Formula  Space group  Case  Functional  Remark  Result  experiment
molybdenum digermanide (MoGe₂)  P6₂22  under biaxial strain of -0.75% in the (0001) plane  r²SCAN0  -  volume per atom 14.5 Å³/atom  unstrained MoGe2 (Pnma): volume 15.65 Å³/atom (diffraction)
CsKUBr6  F-43m  +1% biaxial strain in the (111) plane  PBEsol  doubtful  density of electronic states g(E) within roughly 0.2 eV on either side of the Fermi level 1.110 states/eV per atom; spin polarization ratio near the Fermi energy 100 %  -
KTlIn₂ICl₃  Pm  -  HSE12  -  calculated E_gap 2.90 eV  -
Co₄Pd₄PtCu₄  I4/m  -  PET-OMat-S (machine-learned potential)  -  arithmetic mean of the Voigt and Reuss shear moduli 58.38 GPa; aggregate Young's modulus Y (VRH) 156.7 GPa; elastic constant C11 218.2 GPa; elastic constant C12 129.9 GPa; elastic constant C13 144.5 GPa; elastic constant C33 211.1 GPa  -
Sr₂CrTaO₆  P4/mbm  -  PBEsol+DMFT  not the ground state  maximum long-time d-shell magnetic moment in the paramagnetic phase 2.885 Bohr magnetons; maximum equal-time d-shell moment 3.033 Bohr magnetons  -
Ni₅BiIn₉  P31m  -  PBEsol  -  density of electronic states g(E) within roughly 0.4 eV on either side of the Fermi level 0.442 states/eV per atom  -
wolframite-type scandium orthotantalate  P2/c  -  HSE06  -  calculated E_gap 5.76 eV  -
Zr₂Ta₂C₃  C2/m  -  BLYP  doubtful: it includes the strain energy of another functional's geometry  ΔEf -0.80 eV atom⁻¹  -
PS₃F  Pc  under biaxial strain of +2.4% in the (100) plane  HSE06+D3  -  electron effective mass 1.55 m_e  -
SnGeSc₄S₈  R3m  -  HSE06  -  ρ_calc 3.182 g/cc; average distance from each atom to its closest neighbor 2.500 Å; lattice parameter along the a axis 7.517 Å; c lattice constant 20.08 Å; average distance from the S site to its 4 nearest neighbors 2.625 Å  -
Pb₂AlTaO₆  P4/mmm  P4/mmm site ordering, fraction of unlike pairs = 33%  LDA  -  volume per atom 11.8 Å³/atom  -
TiSnS₂Se₂  P3̄m1  -  rVV10  -  lowest Γ-point phonon frequency excluding acoustic modes (imaginary reported as negative) -64.09 cm^-1  -
scheelite-type rubidium perrhenate  -  under biaxial strain of +2% in the (100) plane  PBEsol  -  static relative permittivity 5.5  -
LaLu₅N₆  C2/m  -  HSE06  doubtful: it includes the strain energy of another functional's geometry  ΔEf -1.74 eV atom⁻¹  -
SrAsF  Cmcm  -  PBEsol  -  volume per atom 20.2 Å³/atom  -
HBr phase III  Cmc21  +2.4% biaxial strain in the (001) plane  r²SCAN+D3(BJ)  doubtful  lattice parameter along the a axis 6.349 Å; c lattice constant 5.312 Å  HBr (Cmc21): a = 6.12, b = 5.44, c = 5.614 Å (diffraction, on the paper's own axes)
CuSnZn₂O₄  Imm2  pressurized to 4 GPa  r²SCAN+D3(BJ)  -  density of electronic states g(E) within roughly 0.2 eV on either side of the Fermi level 0.283 states/eV per atom  -
LiNCO  R3m  -  OFR2  -  electron effective mass 0.67 m_e  -
BeAs2  C2/c  -0.8% biaxial strain in the (001) plane  HSE06  -  calculated minimum direct energy gap 1.102 eV; mh* (harmonic average over directions) 0.216 m_e; elastic strain energy 1.269 meV per atom; mean in-plane stress σ∥ (positive = tensile) -1.266 GPa  -
MgAuZn₂Ge  I4mm  -  r2SCAN  -  density of electronic states g(E) within roughly 0.2 eV on either side of the Fermi level 0.298 states/eV per atom  -
V3Mo2  R-3m  +1.5% uniaxial strain along [11-20]  PBEsol  -  volume per atom 13.9 Å³/atom  -
ZrCo₆Ge₄Si₂  P6̄m2  -  PET-OMat-S (machine-learned potential)  -  bulk modulus B 178 GPa  -
CaZrN₂  I4̄2d  -  PET-MAD-S 1.6 (machine-learned potential)  -  ΔEf -1.57 eV atom⁻¹  -
Ba₃P₂O₂Se₆  P3̄m1  -  r2SCAN  -  ΔEf -1.72 eV atom⁻¹  -
W2SSeTe2  P3m1  -  rev-vdW-DF2  -  ΔEf -0.35 eV atom⁻¹  -
Ag₂GeSSe₂  Cmc2₁  under biaxial strain of +1.2% in the (001) plane  MS0  -  calculated minimum direct energy gap 0.671 eV  -
Na₂GeSSe₂  Cmc2₁  -  PBEsol  -  electron effective mass 0.34 m_e  -
TaSiGe  P3₁12  -1.6% [0001] uniaxial strain  PET-OMAD-S (machine-learned potential)  -  elastic strain energy 3.982 meV per atom; uniaxial tensile stress (negative in compression) -5.361 GPa  -
HfPtS₄  P2/m  -  r²SCAN+rVV10  -  ΔEf -1.11 eV atom⁻¹  -
Bi2O2S  Pnnm  at 4.5 GPa  HSE06  -  volume per atom 16.7 Å³/atom  -
BaLuTe₂H  P4/mmm  -  HSE06  -  polycrystalline longitudinal elastic wave velocity vl 3.584 km s⁻¹; polycrystalline shear wave velocity 2.056 km s⁻¹; Debye temperature (elastic) 218.7 K  -
LaMn2Si2C  P4/mmm  no spin  LDA (VWN)  doubtful: it includes the strain energy of another functional's geometry  energy relative to the FM-initialized state -0.68 meV per Mn atom  -